formula, space group, system, method, remark, result, experiment
NaMoO2, P63/mmc, temperature: 300, r2SCAN+U, without scattering by spins, lattice thermal conductivity in its best direction at 300 K by the Boltzmann equation in r2SCAN+U 22.98 W/(m K); mean lattice thermal conductivity with one isotope of each element at 300 K by the Boltzmann equation in r2SCAN+U 18.86 W/(m K); lattice thermal conductivity along a at 300 K by the Boltzmann equation in r2SCAN+U 22.98 W/(m K); lattice thermal conductivity along b at 300 K by the Boltzmann equation in r2SCAN+U 22.98 W/(m K); lattice thermal conductivity along c at 300 K by the Boltzmann equation in r2SCAN+U 7.02 W/(m K), -
SrIr2O6, P-31m, (10-12) surface, DFT (r2SCAN), may be polar, surface energy 0.9 J/m², -
Hg4As6O11, C2/c, -, r2SCAN+rVV10, -, volume 19 Å³ per atom, -
GaPON2, "Cc, #9", -, hybrid DFT (HSE06), -, computed band gap 5.7 eV, -
NaSi2As3, Cc, -, DFT (r2SCAN), -, net moment 0.0 μB per atom, -
Zn4Si, I4/m, -, DFT (r2SCAN), -, root-mean-square Fermi velocity 14.86 10⁵ m/s; plasma frequency along a 9.97 eV; plasma frequency along b 9.97 eV; plasma frequency along c 10.27 eV, -
CsPb2I5, Cmmm, -, r2SCAN+rVV10, -, static permittivity 47, -
SnSbP, "Pbam, #55", -, r2SCAN+rVV10, -, energy of formation 0.0 eV per atom, -
CsRbCdSnTe4, "I222, #23", -, r2SCAN+rVV10, -, lattice thermal conductivity along a at 300 K by the Boltzmann equation in r2SCAN 0.64 W/(m K); lattice thermal conductivity along b at 300 K by the Boltzmann equation in r2SCAN 0.65 W/(m K); lattice thermal conductivity along c at 300 K by the Boltzmann equation in r2SCAN 1.22 W/(m K); free path beyond which half of the heat is carried at 300 K by the Boltzmann equation in r2SCAN 16.2 nm; mean lattice thermal conductivity with one isotope of each element at 300 K by the Boltzmann equation in r2SCAN 0.84 W/(m K); share of the heat-carrying phonons' scattering that is by four-phonon collisions at 300 K by the Boltzmann equation in r2SCAN 9.9 %, -
YAgP2S6, "P-31c, #163", -, HSE06+D3, -, volume 21 Å³ per atom, -
Al2GeSe, "P-4m2, #115", -, r2SCAN+rVV10, -, energy of formation -0.4 eV per atom, -
layered perovskite La2Ti2O7, "P2_1, #4", -, DFT (r2SCAN), without LO-TO splitting, top optical phonon 795 cm⁻¹, -
Sn3IrF3, "Im-3, #204", -, r2SCAN+rVV10, -, volume 19 Å³ per atom, -
CdTe, P6422, -, hybrid DFT (HSE06), -, computed band gap 0.9 eV, "CdTe (zincblende, F-43m): band gap = 1.43 eV (298 K)"
ZnAu2O4, "C2/m, #12", -, hybrid DFT (HSE06), -, computed band gap 2.5 eV, -
PoO2, P63/mmc, -, DFT (r2SCAN), -, volume 32 Å³ per atom, PoO2 (Fm-3m): volume = 14.93 Å³/atom (diffraction)